formula  space group  functional  cell volume per atom [A^3/atom]  observed
As₁₆P₁₆Si₁₆TlZn₁₅  C2  r²SCANh  20.3  -
intermetallic AcMg₃Zn₂  P6/mmm  r2SCAN  23.7  -
Sr16Sc7CrW8O48  P-1  r²SCAN+U  12.9  -
potassium copper indium selenide KCuIn₂Se₄  Cmcm  r²SCAN+rVV10  24.4  -
magnesium cadmium sulfide MgCd₄S₅  I4̄  r2SCAN  24.8  -
barium gadolinium telluride BaGd₂Te₄  Pnma  r2SCAN  36.6  volume = 35.64 Å³/atom (diffraction)
lisiguangite (BiCuPtS₃)  -  r²SCAN+rVV10  19.8  volume = 20.32 Å³/atom (diffraction)
cesium lanthanum zinc telluride CsLaZnTe₃  Cmcm  HSE06+D3  36.0  volume = 37.97 Å³/atom (153 K, diffraction)
YbSi3  I4/mmm  r2SCAN  17.0  volume = 17.10 Å³/atom (293 K, diffraction)
Gd₄S₁₂Si₃  P2₁/c  r2SCAN  23.5  volume = 22.93 Å³/atom (diffraction)
As₃Cd₂PSn₂  C2  r2SCAN  27.6  -
La5Pd2Sb  I4/mcm  r2SCAN  29.8  -